First-principles data

1. CaCu6O8 in Fm-3m: hybrid DFT (HSE06) volume per atom 12.9 Å^3/atom
2. O12 Sc4 Ti3 in P-1, #2: DFT (r2SCAN) volume per atom 10.7 Å^3/atom
3. Pd1 Ta4 in Fmmm, #69: DFT (r2SCAN) volume per atom 17.3 Å^3/atom
4. Cu1 K2 S4 Ta1 in Fddd, #70: DFT (r2SCAN) volume per atom 26.6 Å^3/atom
5. Ge8 Mg16 P32 Sn7 Ti1 in I-4, #82: r²SCANh volume per atom 23.3 Å^3/atom
6. AlGeSe3 in P-31m: r²SCAN+D4 volume per atom 23.6 Å^3/atom
7. O6 Ti2 W1 in P42/mnm, #136: DFT (r2SCAN) volume per atom 10.7 Å^3/atom
8. Ag1 Bi1 F4 in I41/amd, #141: r²SCAN+rVV10 volume per atom 14.9 Å^3/atom
9. Hf7RuPd16Sn8 in Fm-3m: DFT (r2SCAN) volume per atom 17.5 Å^3/atom
10. Ag1 Ga1 Mg1 Se3 in Cm, #8: r²SCAN+rVV10 volume per atom 25.1 Å^3/atom
11. cadmium germanium phosphide chalcopyrite, nonmagnetic calculation: r²SCANh volume per atom 22.3 Å^3/atom [measured: CdGeP2 (I-42d): volume 22.15 Å³/atom (diffraction)]
12. Cu4 Pd8 Y1 in I4/mmm, #139: DFT (r2SCAN) volume per atom 14.9 Å^3/atom
13. Li6 Na1 Sn2 in Pnnm, #58: r²SCAN+rVV10 volume per atom 18.6 Å^3/atom
14. thorium in Fm-3m, #225: r²SCAN+D4 volume per atom 31.6 Å^3/atom [measured: volume 32.86 Å³/atom (diffraction)]
15. Mg4 Ni1 Rh1 in I422, #97: r²SCAN+rVV10 volume per atom 17.4 Å^3/atom
16. cubic perovskite BaNbO3: DFT (PBEsol) volume per atom 13.5 Å^3/atom [measured: volume 13.18 Å³/atom (diffraction)]